DFT results

Ca3Ag2In7 [#166] by DFT-r2SCAN -> plasma frequency 5.24 eV, rms Fermi velocity 8.32 ×10⁵ m/s, resistivity times mean free path 15.8 ×10⁻¹⁶ Ω m², lowest plasma frequency 3.90 eV, highest plasma frequency 5.80 eV, resistivity times mean free path along best axis 13.4 ×10⁻¹⁶ Ω m²
CaIn5Bi2 [Pbam] by r2SCAN+rVV10 -> plasma frequency 4.13 eV, rms Fermi velocity 7.05 ×10⁵ m/s, resistivity times mean free path 21.9 ×10⁻¹⁶ Ω m², lowest plasma frequency 3.24 eV, highest plasma frequency 4.94 eV, resistivity times mean free path along best axis 16.8 ×10⁻¹⁶ Ω m²
VPdAu2 [#11] by DFT-r2SCAN -> plasma frequency 2.28 eV, rms Fermi velocity 2.53 ×10⁵ m/s, resistivity times mean free path 26.1 ×10⁻¹⁶ Ω m², lowest plasma frequency 1.98 eV, highest plasma frequency 2.56 eV, resistivity times mean free path along best axis 21.5 ×10⁻¹⁶ Ω m²
LaY5Au4 [P4/mmm] by DFT-r2SCAN -> plasma frequency 4.05 eV, rms Fermi velocity 4.60 ×10⁵ m/s, resistivity times mean free path 14.7 ×10⁻¹⁶ Ω m², lowest plasma frequency 2.90 eV, highest plasma frequency 4.51 eV, resistivity times mean free path along best axis 11.9 ×10⁻¹⁶ Ω m²
HfPt5As [P4/mmm] by DFT-r2SCAN -> plasma frequency 2.69 eV, rms Fermi velocity 3.50 ×10⁵ m/s, resistivity times mean free path 25.9 ×10⁻¹⁶ Ω m², lowest plasma frequency 2.20 eV, highest plasma frequency 2.91 eV, resistivity times mean free path along best axis 23.0 ×10⁻¹⁶ Ω m²
LaRu [#62] by DFT-r2SCAN -> plasma frequency 1.66 eV, rms Fermi velocity 2.36 ×10⁵ m/s, resistivity times mean free path 45.1 ×10⁻¹⁶ Ω m², lowest plasma frequency 1.41 eV, highest plasma frequency 1.80 eV, resistivity times mean free path along best axis 36.1 ×10⁻¹⁶ Ω m²
Hf3MnCo8 [#160] by DFT-r2SCAN -> plasma frequency 2.86 eV, rms Fermi velocity 2.17 ×10⁵ m/s, resistivity times mean free path 15.7 ×10⁻¹⁶ Ω m², lowest plasma frequency 2.71 eV, highest plasma frequency 2.94 eV, resistivity times mean free path along best axis 15.1 ×10⁻¹⁶ Ω m²
Ba3PtGa2 [#15] by DFT-r2SCAN -> plasma frequency 1.99 eV, rms Fermi velocity 3.45 ×10⁵ m/s, resistivity times mean free path 46.3 ×10⁻¹⁶ Ω m², lowest plasma frequency 1.30 eV, highest plasma frequency 2.88 eV, resistivity times mean free path along best axis 24.1 ×10⁻¹⁶ Ω m²
SrRuO3 [#65] by DFT-r2SCAN -> plasma frequency 2.54 eV, rms Fermi velocity 3.33 ×10⁵ m/s, resistivity times mean free path 27.1 ×10⁻¹⁶ Ω m², lowest plasma frequency 0.85 eV, highest plasma frequency 4.22 eV, resistivity times mean free path along best axis 10.3 ×10⁻¹⁶ Ω m² [measured: SrRuO3 (Pnma): plasma energy 3.41 eV (film, Drude-Lorentz fit to ellipsometry)]
La2RuSi3 [#69] by DFT-r2SCAN -> plasma frequency 2.44 eV, rms Fermi velocity 2.62 ×10⁵ m/s, resistivity times mean free path 24.0 ×10⁻¹⁶ Ω m², lowest plasma frequency 2.19 eV, highest plasma frequency 2.80 eV, resistivity times mean free path along best axis 19.9 ×10⁻¹⁶ Ω m²
Ni12Ge3Sb [#123] by DFT-r2SCAN -> plasma frequency 2.19 eV, rms Fermi velocity 2.73 ×10⁵ m/s, resistivity times mean free path 30.1 ×10⁻¹⁶ Ω m², lowest plasma frequency 1.85 eV, highest plasma frequency 2.33 eV, resistivity times mean free path along best axis 26.2 ×10⁻¹⁶ Ω m²
Heusler Ni2MnSn [#225] by DFT-r2SCAN -> plasma frequency 6.25 eV, rms Fermi velocity 6.40 ×10⁵ m/s, resistivity times mean free path 8.72 ×10⁻¹⁶ Ω m², spin polarisation of current 52 %